Computed values

Compound	Symmetry	Case	Theory	Mean atomic volume [Å^3/atom]	measured
lithium lanthanum vanadium arsenide (LiLaVAs₂)	Pmmm	FM ordering	DFT (LDA)	18	-
W₅Co₃Pt₂ intermetallic	P4/mmm	-	DFT-PBE	14	-
BaSb2	Pa-3	-	DFT-PBE	47	BaSb2 (P21/m): volume = 34.73 Å³/atom (293 K, diffraction)
WVO4	Cmmm	-	revPBE	11	-
RuNb2WC4	Pmm2	-	MACE-MPA-0 (machine-learned potential)	11	-
hafnium zirconium nitride (HfZr₂N₃)	P2₁/m	-	DFT-PBE	12	-
calcium tin zinc oxide (CaSn₂ZnO₄)	I4mm	-	PBE+D3	18	-
CsGeFI₂	P4/mmm	-	rev-vdW-DF2	34	-